B1 CaS
functional: HSE06+D3
remark: of the electrons alone, at long wavelengths
refractive index: 2.13
birefringence: 0.000

eitelite Na₂Mg(CO₃)₂
functional: vdW-DF-cx
formation energy: -1.97 eV/atom

CuFeS2 (I-42d)
functional: vdW-DF2
longitudinal speed of sound: 4.94 km/s
transverse speed of sound: 2.47 km/s
Debye temperature: 304 K
expt.: longitudinal speed of sound 4.72 km/s (tetragonal chalcopyrite, ceramic, 300 K, ultrasonic 5 MHz transducer), transverse speed of sound 2.536 km/s (tetragonal chalcopyrite, ceramic, 300 K, ultrasonic 5 MHz transducer), Debye temperature 319 K (tetragonal chalcopyrite, ceramic, 300 K, from elastic constants, derived from ultrasonic sound velocities)

KInS₂ (C2/c)
functional: r2SCANh
volume: 28.3 Å³/atom
expt.: volume 27.91 Å³/atom (diffraction)